When BaPb2C2O6F2 (space group R-3m, #166) (ε_biax = -2.25% in the (10-10) plane, all other strains zero) is calculated with HSE06@PBE, the calculated minimum direct band gap is 5.238 eV.
When MgZnO2 (space group Pmn21) (+0.8% biaxial strain in the (001) plane) is calculated with PBE, the calculated minimum direct band gap is 1.798 eV. In the lab, MgZnO2 (alloy, P63mc) shows a band gap of 4.5 eV (film).